DFT results

r²SCAN+U gives Li4Cr5Ti3O16 (No. 3) (remark: the magnetic order is undecided) a highest magnetic moment on any atom of 2.39 μB, a Js of 0.00 T and an energy gain of the FM state over the most stable alternative spin configuration of -14 meV per magnetic atom.
r²SCAN+U predicts that Na2Mn3O7 (No. 2) (remark: the magnetic order is undecided) has a highest magnetic moment on any atom of 2.60 μB, a Js of 0.76 T and an energy gain of the FM state over the most stable alternative spin configuration of 0.0 meV per magnetic atom.
r²SCAN+rVV10 predicts that Y6SbP4 (Cmcm) (remark: the magnetic order is undecided) has a highest magnetic moment on any atom of 0.07 μB, a Js of 0.03 T and an absolute spin polarisation at the Fermi level of 19 %.
r²SCAN gives Sc3CoC4 (No. 71) a highest magnetic moment on any atom of 0.59 μB, a Js of 0.00 T, an absolute spin polarisation at the Fermi level of 0.00 % and an energy gain of the FM state over the most stable alternative spin configuration of -6 meV per magnetic atom.
r²SCAN+U+rVV10 predicts that Cu2CoTeO6 (No. 73) (remark: the magnetic order is undecided) has a highest magnetic moment on any atom of 2.56 μB, a Js of 0.11 T and an energy gain of the FM state over the most stable alternative spin configuration of -9 meV per magnetic atom.
r²SCAN+rVV10 predicts that MnGa2S4 (No. 82) has a highest magnetic moment on any atom of 4.18 μB, a Js of 0.00 T and an energy gain of the FM state over the most stable alternative spin configuration of -8 meV per magnetic atom.
r²SCAN predicts that MoCr4 (No. 87) has a highest magnetic moment on any atom of 2.32 μB, a Js of 0.00 T, an absolute spin polarisation at the Fermi level of 0.00 % and an energy gain of the FM state over the most stable alternative spin configuration of -226 meV per magnetic atom.
r²SCAN predicts that SrCa2Mg (Cmcm) has a highest magnetic moment on any atom of 0.12 μB, a Js of 0.01 T and an absolute spin polarisation at the Fermi level of 10 %.
r²SCAN predicts that Nb2V3Si4 (No. 14) (remark: the magnetic order is undecided) has a highest magnetic moment on any atom of 0.24 μB, a Js of 0.00 T, an absolute spin polarisation at the Fermi level of 0.00 % and an energy gain of the FM state over the most stable alternative spin configuration of 0.0 meV per magnetic atom.
r²SCAN predicts that Zr4Co2In3Sn2 (No. 10) has a highest magnetic moment on any atom of 1.28 μB, a Js of 0.00 T, an absolute spin polarisation at the Fermi level of 0.00 % and an energy gain of the FM state over the most stable alternative spin configuration of -58 meV per magnetic atom.
r²SCAN gives Cd2FeSbO6 (No. 146) a highest magnetic moment on any atom of 3.89 μB, a Js of 0.00 T and an energy gain of the FM state over the most stable alternative spin configuration of -10 meV per magnetic atom.
r²SCAN gives Mn5Ga6 (No. 12) a highest magnetic moment on any atom of 3.54 μB, a Js of 0.00 T and an absolute spin polarisation at the Fermi level of 0.00 %.
r²SCAN gives Zr4CoAg (No. 123) (remark: the magnetic order is undecided) a highest magnetic moment on any atom of 1.54 μB, a Js of 0.00 T, an absolute spin polarisation at the Fermi level of 0.00 % and an energy gain of the FM state over the most stable alternative spin configuration of -3 meV per magnetic atom.
r²SCAN+U predicts that orthorhombic YbMnO3 (remark: the magnetic order is undecided) has a highest magnetic moment on any atom of 3.30 μB, a Js of 0.64 T, an absolute spin polarisation at the Fermi level of 100 % and an energy gain of the FM state over the most stable alternative spin configuration of -10 meV per magnetic atom. In the lab, YbMnO3 (hexagonal, P63cm) shows an ordered moment of 3.23 μB (for Mn, 1.5 K, neutron powder diffraction).
r²SCAN predicts that Co2AlSi (No. 225) has a highest magnetic moment on any atom of 0.74 μB, a Js of 0.33 T, an absolute spin polarisation at the Fermi level of 56 % and an energy gain of the FM state over the most stable alternative spin configuration of 59 meV per magnetic atom.
r²SCAN+U gives CaV4O10 (No. 2) a highest magnetic moment on any atom of 0.64 μB, a Js of 0.00 T and an energy gain of the FM state over the most stable alternative spin configuration of -6 meV per magnetic atom.
HSE06 predicts that WMo2O6 (P21/c) has a highest magnetic moment on any atom of 0.54 μB and a Js of 0.01 T.
r²SCAN gives MnPd4Au4 (No. 139) a highest magnetic moment on any atom of 4.27 μB, a Js of 0.37 T, an absolute spin polarisation at the Fermi level of 12 % and an energy gain of the FM state over the most stable alternative spin configuration of 37 meV per magnetic atom.
r²SCAN gives TlMn2Se4 (P2/m) a highest magnetic moment on any atom of 3.68 μB, a Js of 0.45 T, an absolute spin polarisation at the Fermi level of 100 % and an energy gain of the FM state over the most stable alternative spin configuration of 30 meV per magnetic atom.
r²SCAN gives Mo2CrIr5 (No. 38) a highest magnetic moment on any atom of 2.17 μB, a Js of 0.00 T, an absolute spin polarisation at the Fermi level of 0.00 % and an energy gain of the FM state over the most stable alternative spin configuration of -85 meV per magnetic atom.
r²SCAN gives Ti2ON (No. 123) (remark: the magnetic order is undecided) a highest magnetic moment on any atom of 0.33 μB, a Js of 0.00 T, an absolute spin polarisation at the Fermi level of 0.00 % and an energy gain of the FM state over the most stable alternative spin configuration of -2 meV per magnetic atom.
r²SCAN predicts that Cr2F5 (C2/c) has a highest magnetic moment on any atom of 3.03 μB, a Js of 0.00 T and an energy gain of the FM state over the most stable alternative spin configuration of -12 meV per magnetic atom. Experiment gives it an ordered moment of 3.59 μB (for Cr, 2 K, neutron powder diffraction).
r²SCAN predicts that MnNi6As (P4/mmm) has a highest magnetic moment on any atom of 3.57 μB, a Js of 0.91 T, an absolute spin polarisation at the Fermi level of 28 % and an energy gain of the FM state over the most stable alternative spin configuration of 33 meV per magnetic atom.
r²SCAN predicts that U2Ga3Al (No. 187) has a highest magnetic moment on any atom of 2.55 μB, a Js of 0.00 T and an absolute spin polarisation at the Fermi level of 0.00 %.
r²SCAN+U+rVV10 predicts that Mg2VWO6 (No. 1) has a highest magnetic moment on any atom of 1.53 μB, a Js of 0.34 T and an energy gain of the FM state over the most stable alternative spin configuration of 4 meV per magnetic atom.
r²SCAN predicts that AgMnInTe3 (Cm) has a highest magnetic moment on any atom of 4.35 μB, a Js of 0.00 T and an energy gain of the FM state over the most stable alternative spin configuration of -31 meV per magnetic atom.
r²SCAN+U gives V3(P2O7)2 (No. 14) (remark: the magnetic order is undecided) a highest magnetic moment on any atom of 1.96 μB, a Js of 0.00 T, an absolute spin polarisation at the Fermi level of 0.00 % and an energy gain of the FM state over the most stable alternative spin configuration of -4 meV per magnetic atom.
r²SCAN predicts that Ti6CSe2 (No. 189) has a highest magnetic moment on any atom of 0.32 μB, a Js of 0.17 T, an absolute spin polarisation at the Fermi level of 43 % and an energy gain of the FM state over the most stable alternative spin configuration of 7 meV per magnetic atom.
r²SCAN predicts that Fe3B (No. 63) has a highest magnetic moment on any atom of 2.74 μB, a Js of 2.13 T, an absolute spin polarisation at the Fermi level of 15 % and an energy gain of the FM state over the most stable alternative spin configuration of 131 meV per magnetic atom. As measured, Fe3B (phase not stated) has a saturation magnetisation of 1.608 T.
r²SCAN+rVV10 gives CsGdCdTe3 (No. 63) a highest magnetic moment on any atom of 7.03 μB, a Js of 0.00 T and an energy gain of the FM state over the most stable alternative spin configuration of -1 meV per magnetic atom.
r²SCAN predicts that CaScBi (No. 139) (remark: the magnetic order is undecided) has a highest magnetic moment on any atom of 0.54 μB, a Js of 0.10 T, an absolute spin polarisation at the Fermi level of 55 % and an energy gain of the FM state over the most stable alternative spin configuration of 1 meV per magnetic atom.
r²SCAN gives Y5Re2O12 (No. 12) (remark: the magnetic order is undecided) a highest magnetic moment on any atom of 0.47 μB, a Js of 0.00 T and an energy gain of the FM state over the most stable alternative spin configuration of 0.0 meV per magnetic atom.